Simulation summary

SnSi4C5 (R3m) was studied in PET-OMat-S (machine-learned potential), where its volume equals 11.6 Å³/atom.
Within Tersoff (force field), Ge7Si (P-4m2) (-1% uniaxial strain along [100]) (remark: without LO-TO splitting) is found to have a highest zone-center phonon of 434 cm-1.
Within DFT-PBEsol, NiPtCuAl3 (Pmm2) is found to have a volume of 15.8 Å³/atom.
Rh8Al5Ga3 (R3) was studied in DFT (LDA) (remark: doubtful: it includes the strain energy of another functional's geometry), where its formation energy equals -0.83 eV/atom.
Ru5CoNi2 (I4/mmm) (at 8 gigapascals) was studied in DFT-r2SCAN, where its lattice constant a equals 5.187 Å, its lattice constant c equals 7.281 Å, its density equals 11.56 g/cm³, its mean distance to the nearest neighbour equals 2.584 Å, its shortest distance from Ni to its first shell of neighbours equals 2.584 Å and its longest distance from Ni to its first shell of neighbours equals 2.593 Å.
Within TASK, RbKC2O2 (Cmcm) (+1.5% [010] uniaxial strain) is found to have an electron effective mass of 0.73 m_e.
MgB2GeO6 (R-3) was studied in TPSS, where its hole mass (harmonic mean over directions) equals 1.413 m_e.
ScNbMnFe (P-43m) was studied in vdW-DF-cx (remark: doubtful: it includes the strain energy of another functional's geometry), where its energy relative to the F-43m order equals -14.20 meV/atom.
Hf2Te3OCl4 (Cm) was studied in HSE06+D3, where its theoretical band gap equals 1.98 eV.
In3Ga2P2Sb3 (R3m) was studied in PET-OMat-S (machine-learned potential), where its shear modulus (Hill average) equals 22.56 GPa, its Young's modulus (Hill average) equals 57.78 GPa, its elastic constant C11 equals 72.89 GPa, its elastic constant C12 equals 28.65 GPa, its elastic constant C13 equals 25.35 GPa and its elastic constant C33 equals 91.82 GPa.
BaLa2Ir (R-3m) (-1% biaxial strain in the (0001) plane) was studied in DFT-HSE06, where its theoretical band gap equals 0.00 eV.
LuScRh2Te2 (P-4m2) was studied in DFT (LDA), where its formation energy equals -1.12 eV/atom.
Within DFT-PBEsol, TaAg8 (I4/mmm) ((001) in-plane biaxial strain of +1.6%) is found to have a density of states within about 0.2 eV of the Fermi level of 0.654 states/eV per atom, an energy relative to the unstrained cell of 1.012 meV/atom and a mean in-plane stress, positive in tension of 0.478 GPa.
Within vdW-DF3-opt1, Pt2PbGa2 (P63/mmc) is found to have a density of states within about 0.2 eV of the Fermi level of 0.367 states/eV per atom.
palladium monogermanide (F-43m) was studied in LAK, where its theoretical band gap equals 0.00 eV.
Within DFT-PBEsol, PdAl2F5 (P4/mmm) (same cell size and shape as PdTl2F5) is found to have a density of states within about 0.2 eV of the Fermi level of 0.068 states/eV per atom.
Within PBEsol+DMFT, MnCo2Zn3 (Cmmm) is found to have a largest lasting moment of a d shell in the paramagnet of 3.122 μB and a largest instantaneous moment of a d shell of 3.326 μB.
Within DFT-PBEsol, Ga6SbN2As5 (Cm) is found to have a formation energy of -0.07 eV/atom.
Within WC, BiVO3 (R3c) is found to have a density of states within about 0.2 eV of the Fermi level of 0.651 states/eV per atom, a spin polarisation near the Fermi level of 100 % and a largest spin moment on one atom of 1.745 μB.
Within r²SCAN+rVV10, AgCu (P21/m) is found to have a density of states within about 0.2 eV of the Fermi level of 0.300 states/eV per atom.
Within DFT-HSE06, scheelite hafnium germanate (+6.75% shear, axes [110] and [001]) is found to have a theoretical smallest direct gap of 6.333 eV, an energy relative to the unstrained cell of 11.84 meV/atom and a shear stress of 5.449 GPa.
Within MACE-MPA-0 (machine-learned potential), AgRhGeS4 (Imma) is found to have a volume of 19.3 Å³/atom.
MgScBi (P4/nmm) was studied in SCAN, where its density of states within about 0.2 eV of the Fermi level equals 0.792 states/eV per atom.
Within r²SCAN+D3(BJ), Bi2Ge3O9 (P63/m) ((11-20) in-plane biaxial strain of -3.6%) is found to have a volume of 14.0 Å³/atom. Experiment gives unstrained Bi2Ge3O9 (P63/m) a volume of 14.86 Å³/atom (diffraction).